{"compound": "TiRhAl₂", "space_group": "I4/mmm, #139", "system": "at 4.5 GPa", "method": "TPSS", "computed VBM–CBM gap [eV]": 0.0}
{"compound": "BaZnAl3", "space_group": "I-4m2", "method": "DFT (r2SCAN)", "average DOS within approximately ±0.2 eV of the Fermi level [states/eV per atom]": 0.336, "polarization-averaged intraband plasma energy [eV]": 4.576, "in-plane Drude plasma frequency [eV]": 4.870, "ω_p ∥ c [eV]": 3.924, "bulk resistivity × MFP, directional mean [10⁻¹⁶ Ω m²]": 18.18, "in-plane ρ_0 × λ (⊥ c) [10⁻¹⁶ Ω m²]": 16.95}
{"compound": "SiC", "space_group": "P6̄m2, #187", "system": "+0.5% uniaxial strain along [11-20]", "method": "r2SCAN+rVV10", "unit-cell parameter a [Å]": 3.079, "c lattice constant [Å]": 6.825, "density ρ [g/cm³]": 2.369, "average nearest-neighbor distance ⟨d_NN⟩ [Å]": 1.778, "distance from carbon to the closest atom in its first coordination shell [Å]": 1.778, "maximum distance from C to its first-shell neighbors [Å]": 1.782, "experiment": "unstrained SiC (hexagonal, P63mc): density 3.16 g/cm³"}
{"compound": "AlInPSb", "space_group": "Cm, #8", "method": "DFT (PBEsol)", "remark": "doubtful", "ε_s": 15}
{"compound": "In₄NPAs₂", "space_group": "R3m, #160", "system": "+1% uniaxial strain along [1-100]", "method": "DFT (r2SCAN)", "minimum optical phonon frequency ω_min at the Γ point (imaginary modes negative) [1/cm]": 35.29}
{"compound": "LiZnPO₄", "space_group": "I4̄, #82", "system": "+1% uniaxial strain along [100]", "method": "r2SCAN+D3(BJ)-ATM", "average high-frequency dielectric constant": 2.593, "static refractive index n(0) averaged over directions": 1.610}
{"compound": "CsRbLi2Te2", "space_group": "P4mm", "method": "HSEsol", "computed VBM–CBM gap [eV]": 3.0}
{"compound": "Ta2NbPt3Al6", "space_group": "Cmmm", "method": "HISS", "computed VBM–CBM gap [eV]": 0.0}
{"compound": "H₃BOF₄", "space_group": "P1̄, #2", "system": "at 6 GPa", "method": "DD-r2SCANH", "computed smallest direct gap [eV]": 15.12}
{"compound": "L10 CoPt", "space_group": "P4/mmm, #123", "method": "HSEsol", "remark": "doubtful: the cell isn't fully relaxed", "average DOS within approximately ±0.2 eV of the Fermi level [states/eV per atom]": 0.221, "spin polarization near the Fermi level [%]": -26.96, "largest atomic spin magnetic moment [μ_B]": 2.459, "experiment": "ordered moment 1.7 μB (for Co, on a powder)"}
{"compound": "MoAs", "space_group": "Cmcm, #63", "method": "revTPSS", "average DOS within approximately ±0.2 eV of the Fermi level [states/eV per atom]": 0.899, "mean Fermi velocity ⟨v_F⟩ [10⁵ m/s]": 4.090}
{"compound": "AgInSTe", "space_group": "I2₁2₁2₁, #24", "method": "PBEsol+D3", "computed smallest direct gap [eV]": 0.181}